Calculated properties

r2SCAN meta-GGA gives LiAgO in No. 216 (remark: without LO-TO splitting) a top zone-centre optical mode of 253 cm^-1.
PET-MAD-S 1.6 (machine-learned potential) predicts that Zr2Ge2PF in P4mm (remark: without LO-TO splitting) has a top zone-centre optical mode of 341 cm^-1.
SevenNet-l3i5 (machine-learned potential) predicts that ordered GeS0.25Se0.75 in No. 123 (remark: without LO-TO splitting) has a top zone-centre optical mode of 190 cm^-1.
MACE-MPA-0 (machine-learned potential) gives ordered KTa0.5Nb0.5O3 in No. 123 (remark: without LO-TO splitting) a top zone-centre optical mode of 801 cm^-1.
DFT (PBEsol) predicts that Li2AgCl3 in No. 71 (+0.8% (100) biaxial strain) (remark: without LO-TO splitting) has a top zone-centre optical mode of 279 cm^-1.
PET-MAD-S 1.6 (machine-learned potential) gives YSc2N3 in No. 139 (remark: without LO-TO splitting) a top zone-centre optical mode of 585 cm^-1.
DFT (PBEsol) predicts that ordered In0.5Ga0.5Se in No. 123 (remark: without LO-TO splitting) has a top zone-centre optical mode of 166 cm^-1.
DFT (PBEsol) gives ordered Mg0.5Zn0.5O in No. 156 (remark: without LO-TO splitting) a top zone-centre optical mode of 535 cm^-1.
Stillinger-Weber (force field) gives Hg8SSe4Te3 in P3m1 (remark: without LO-TO splitting) a top zone-centre optical mode of 324 cm^-1.
As measured, CdS (F-43m) has a highest zone-centre phonon of 246 cm⁻¹ (film, 4.1 nm, 100 K, in situ resonant Raman). DFT (PBEsol) predicts that zinc-blende CdS (-0.75% (111) biaxial strain) (remark: without LO-TO splitting) has a top zone-centre optical mode of 239 cm^-1.
PET-MAD-S 1.6 (machine-learned potential) predicts that Pd5SiSn in R3m (remark: without LO-TO splitting) has a top zone-centre optical mode of 271 cm^-1.
DFT (PBE) gives PtNiSi in No. 216 (remark: without LO-TO splitting) a top zone-centre optical mode of 265 cm^-1.
SevenNet-0 (machine-learned potential) gives NaLaTi2O6 in I-42m (remark: without LO-TO splitting) a top zone-centre optical mode of 779 cm^-1.
r2SCAN meta-GGA predicts that ordered Cs0.25K0.75 in No. 225 (remark: without LO-TO splitting) has a top zone-centre optical mode of 65 cm^-1.
RPBE gives InGa2As3 in No. 119 (+1.6% (001) biaxial strain) (remark: without LO-TO splitting) a top zone-centre optical mode of 232 cm^-1.
DFT (PBEsol) predicts that BeAu in Pm-3m (remark: without LO-TO splitting) has a top zone-centre optical mode of 283 cm^-1.
Experiment gives BiSbO4 (C2/c) a highest zone-centre phonon of 783 cm⁻¹ (powder, Raman). MACE-MPA-0 (machine-learned potential) gives BiSbO4 in No. 65 (remark: without LO-TO splitting) a top zone-centre optical mode of 684 cm^-1.
PET-MAD-S 1.6 (machine-learned potential) gives B2 RuAl (+0.8% [001] uniaxial strain) (remark: without LO-TO splitting) a top zone-centre optical mode of 320 cm^-1.
PET-OMAD-S (machine-learned potential) predicts that ordered In0.5Ga0.5P0.5Sb0.5 in No. 160 (-1.5% (0001) biaxial strain, out-of-plane dimension fixed) (remark: without LO-TO splitting) has a top zone-centre optical mode of 339 cm^-1.
PET-MAD-S 1.6 (machine-learned potential) predicts that Zr3CN in R-3 (remark: without LO-TO splitting) has a top zone-centre optical mode of 574 cm^-1.
PET-MAD-S 1.6 (machine-learned potential) predicts that MgZnSe2 in P-4m2 (remark: without LO-TO splitting) has a top zone-centre optical mode of 309 cm^-1.
MACE-MPA-0 (machine-learned potential) predicts that ordered Ti2Mg0.5Zn0.5S4 in No. 216 (remark: without LO-TO splitting) has a top zone-centre optical mode of 374 cm^-1.
PET-OMat-S (machine-learned potential) predicts that FeRhAsBi in No. 156 (remark: not the ground state; without LO-TO splitting) has a top zone-centre optical mode of 231 cm^-1.
PBEsol+D3(BJ) predicts that Ag4OS in P-43m (remark: without LO-TO splitting) has a top zone-centre optical mode of 558 cm^-1.
DFT (PBEsol) predicts that SnCu in No. 129 (remark: without LO-TO splitting) has a top zone-centre optical mode of 181 cm^-1.
DFT (PBEsol) predicts that L12 NbRu3 in Pm-3m (-2.4% biaxial strain in the (001) plane, other dimensions held) (remark: without LO-TO splitting) has a top zone-centre optical mode of 244 cm^-1.
In the lab, unstrained In0.5Ga0.5P (alloy, F-43m) shows a highest zone-centre phonon of 372 cm⁻¹ (infrared transmission). DFT-LDA gives CuPt-ordered In0.5Ga0.5P in No. 160 (-1% (0001) biaxial strain) (remark: without LO-TO splitting) a top zone-centre optical mode of 366 cm^-1.
PBE+D3(BJ) gives ordered WS1.5Se0.5 in No. 156 (+1% (0001) biaxial strain) (remark: without LO-TO splitting) a top zone-centre optical mode of 425 cm^-1.
DFT (PBEsol) gives Ga2ScN3 in No. 156 (using the Ga2AlN3 cell parameters) (remark: without LO-TO splitting) a top zone-centre optical mode of 785 cm^-1.
r2SCAN meta-GGA predicts that CuPt-ordered Ga0.5Al0.5As (at 1.5 gigapascals) (remark: without LO-TO splitting) has a top zone-centre optical mode of 372 cm^-1.
DFT (PBEsol) predicts that TiSiC2 in No. 156 (remark: without LO-TO splitting) has a top zone-centre optical mode of 721 cm^-1.
Stillinger-Weber (force field) predicts that Hg5S4Se in Cm (remark: without LO-TO splitting) has a top zone-centre optical mode of 346 cm^-1.